Formula  Symmetry  Case  Theory  Remark  Calculated bandgap energy [eV]  experimental value
Fe₃Co₄Pt₅  Pmmm  -  r²SCAN  -  0.00  -
ZrPtSe4  P-3m1  -  PBE  -  0.00  -
Ta₂NiS₅  Cmcm  (010) biaxial strain, ε = +1%  r2SCAN+SOC  -  0.00  Ta2NiS5 (Cmcm): optical gap 0.27 eV (for direct transitions, at an unstated temperature, by infrared spectroscopy, on a single crystal)
CuAsCl₄  C2/m  lattice parameters set to CuSbCl₄ values  PBE  doubtful: the gap is so narrow that the bands may be crossed or inverted  0.12  -
MoCo₂Si₆  P3̄m1  external pressure of 5 GPa  PBE  -  0.00  -
Sn₂Te₃S  Cm  (010) biaxial strain, ε = -3%  rev-vdW-DF2  -  0.00  -
LiAsF₆  R3̄  (101̄0) biaxial strain, ε = +2%  GLLB-SC  -  8.58  -
Ge₂Y₂Te₅  P3̄m1  -1% uniaxial strain parallel to [11̄00]  GLLB-SC  -  1.49  -
Sr₃Hf₂TaO₉  P3̄m1  -  PBE  -  0.00  -
TiO₂ (anatase)  -  -0.5% uniaxial strain parallel to [110]  GW (G0W0 from PBEsol)  -  3.64  unstrained TiO2 (anatase, I41/amd): band gap 3.2 eV (bulk value)
TaNb2C3  Immm  +1% biaxial strain in the (001) plane  LDA  -  0.00  -
smithsonite (ZnCO₃)  -  (101̄0) biaxial strain, ε = -2%  PBE  -  3.65  -